DFT results

formula & space group & method & remark & top optical phonon [cm-1] & observed \\
\hline
KNaB2O4 & R-3 & r2SCAN & without LO-TO splitting & 1560 & - \\
RhSi3As3 & Cm & r2SCAN+rVV10 & without LO-TO splitting & 458 & - \\
SnS2O6F2 & P21/c & r2SCAN+rVV10 & without LO-TO splitting & 1332 & - \\
LiRaF3 & P63/mmc & r2SCAN & without LO-TO splitting & 492 & - \\
TlIn5S8 & C2/m & r2SCAN+rVV10 & without LO-TO splitting & 361 & - \\
CsPbClF2 & P4mm & r2SCAN+rVV10 & without LO-TO splitting & 153 & - \\
V2O5 & Pna21 & r2SCAN & without LO-TO splitting & 1046 & V2O5 (layered V2O5 (PDF 41-1426), Pmmn): highest zone-centre phonon = 996 cm⁻¹ (powder, operando Raman spectroscopy) \\
perovskite SrGeO3 & - & r2SCAN & without LO-TO splitting & 615 & - \\
trirutile Li2GeF6 & - & r2SCAN & without LO-TO splitting & 670 & - \\
BaAg2O4 & I41/a & r2SCAN & without LO-TO splitting & 594 & - \\
Na2SnF6 & Fddd & r2SCAN+rVV10 & without LO-TO splitting & 595 & - \\
Li2MgSe2 & P-3m1 & r2SCAN+rVV10 & without LO-TO splitting & 371 & - \\
Na2SrSnS4 & Fmm2 & r2SCAN+rVV10 & without LO-TO splitting & 356 & - \\
PdGeS & R3 & r2SCAN & without LO-TO splitting & 353 & - \\
tetragonal NaTaO3 & P4/mbm & r2SCAN & without LO-TO splitting & 921 & - \\
hexagonal Rb2GeF6 & P63mc & r2SCAN & without LO-TO splitting & 624 & - \\